RbHSO4 (P21/c): theory against experiment

Volume. Calculations give 14.94 Å³/atom with r2SCAN meta-GGA. In the lab it is 15.04 Å³/atom (diffraction).